DFT-PBEsol run on MoSi2-type Ni₂Ta finished: atomic volume = 12.8 Å3/atom [experiment: volume = 13.11 Å³/atom (diffraction)]
GFN1-xTB (tight binding) run on cubic AsB (F4̄3m, No. 216), (001) in-plane biaxial strain of +0.75% finished: atomic volume = 13.2 Å3/atom [experiment: unstrained AsB (F-43m): volume = 13.63 Å³/atom (diffraction)]
PET-OMAD-S (machine-learned potential) run on W2AgPt (Pmm2) finished: atomic volume = 15.4 Å3/atom
DFT (r2SCAN) run on hcp Y finished: atomic volume = 33.5 Å3/atom [experiment: volume = 33.79 Å³/atom (diffraction)]
GFN1-xTB (tight binding) run on Ge₅Sn (I4̄m2, No. 119) finished: atomic volume = 25.5 Å3/atom
DFT-PBE run on alpha-Li₂O finished: atomic volume = 8.2 Å3/atom [experiment: volume = 8.19 Å³/atom (diffraction)]
Stillinger-Weber (force field) run on CdTe finished: atomic volume = 34.0 Å3/atom [experiment: volume = 34.01 Å³/atom (diffraction)]
DFT-PBEsol run on O3-NaO₂Rh finished: atomic volume = 10.7 Å3/atom [experiment: volume = 10.75 Å³/atom (diffraction)]